DFT results

GGA-PBEsol run on Cd2SSe (I41/amd), +0.75% biaxial strain in the (001) plane (remark: without LO-TO splitting) finished: highest zone-center phonon = 245 cm⁻¹
PET-OMAD-S (machine-learned potential) run on wurtzite ZnSe (P6₃mc, #186), pressure: 4 GPa (remark: without LO-TO splitting) finished: highest zone-center phonon = 235 cm⁻¹; vs expt.: ZnSe (zinc blende, F-43m) at ambient pressure: highest zone-centre phonon 205 cm⁻¹ (powder, 300 K, Raman scattering)
PET-MAD-S 1.6 (machine-learned potential) run on InKF₂Cl₂ (P4/mmm, #123) (remark: without LO-TO splitting) finished: highest zone-center phonon = 544 cm⁻¹
PET-MAD-S 1.6 (machine-learned potential) run on ZrK₂Br₅I (I4mm, #107) (remark: without LO-TO splitting) finished: highest zone-center phonon = 230 cm⁻¹
LDA run on NiYB₂ (Amm2, #38), pressure: 6 GPa (remark: without LO-TO splitting) finished: highest zone-center phonon = 1059 cm⁻¹
GGA-PBEsol run on InAl3Ga3P4Sb3 (Cm), +3% biaxial strain in the (001) plane (remark: without LO-TO splitting) finished: highest zone-center phonon = 394 cm⁻¹
HISS run on FeLiCl₄ (I-4, #82) (remark: doubtful: it relaxed to a cell whose proportions differ from the given one's by over 8%; without LO-TO splitting) finished: highest zone-center phonon = 384 cm⁻¹
r2SCAN+rVV10 run on SnGe₂Se₆ (C2/m, #12) (remark: doubtful: it relaxed to a cell whose proportions differ from the given one's by over 8%; without LO-TO splitting) finished: highest zone-center phonon = 282 cm⁻¹
MACE-MPA-0 (machine-learned potential) run on PdTiHf (P4/nmm, #129), using the HfTiCu cell parameters (remark: without LO-TO splitting) finished: highest zone-center phonon = 292 cm⁻¹
GGA-PBEsol run on GaIn₅P₆ (P-4m2, #115) (remark: without LO-TO splitting) finished: highest zone-center phonon = 341 cm⁻¹
SG4 run on SnHg₂SiAs₄ (I-4, #82) (remark: without LO-TO splitting) finished: highest zone-center phonon = 363 cm⁻¹
GGA-PBEsol run on CsK2InCl4 (P2/m) (remark: without LO-TO splitting) finished: highest zone-center phonon = 154 cm⁻¹
SevenNet-l3i5 (machine-learned potential) run on Zn₃HgS₂Te₂ (P3m1, #156) (remark: without LO-TO splitting) finished: highest zone-center phonon = 282 cm⁻¹
GGA-PBEsol run on Mo₂HfC₃ (P-3m1, #164) (remark: without LO-TO splitting) finished: highest zone-center phonon = 667 cm⁻¹
GGA-PBEsol run on Cu₈Ru (I4/mmm, #139), pressure: 6 GPa (remark: without LO-TO splitting) finished: highest zone-center phonon = 257 cm⁻¹
GGA-PBEsol run on Pb3SnO (Pm-3m) (remark: without LO-TO splitting) finished: highest zone-center phonon = 107 cm⁻¹
PET-OMAD-S+D3(BJ) (machine-learned potential) run on AlGa₃PAs₃ (Amm2, #38) (remark: without LO-TO splitting) finished: highest zone-center phonon = 380 cm⁻¹
PET-MAD-S 1.6 (machine-learned potential) run on Ni3Sn (I4/mmm) (remark: without LO-TO splitting) finished: highest zone-center phonon = 258 cm⁻¹
GGA-PBEsol run on Mo3Au2 (I4/mmm) (remark: without LO-TO splitting) finished: highest zone-center phonon = 260 cm⁻¹
r²SCAN run on Hf4Te3Se (C2) (remark: without LO-TO splitting) finished: highest zone-center phonon = 208 cm⁻¹
r²SCAN run on Al₃CuP₂Se₂ (P-4m2, #115), under biaxial strain of -1% in the (001) plane (remark: without LO-TO splitting) finished: highest zone-center phonon = 463 cm⁻¹
GGA-PBEsol run on TaLi₇O₆ (R3, #146), +2.4% [0001] uniaxial strain (remark: without LO-TO splitting) finished: highest zone-center phonon = 734 cm⁻¹
PET-OMat-S (machine-learned potential) run on Al₂SrS₄ (I422, #97), under biaxial strain of +0.8% in the (110) plane (remark: without LO-TO splitting) finished: highest zone-center phonon = 493 cm⁻¹
PET-MAD-S 1.6 (machine-learned potential) run on Mo₅Nb₃ (Fmmm, #69) (remark: without LO-TO splitting) finished: highest zone-center phonon = 228 cm⁻¹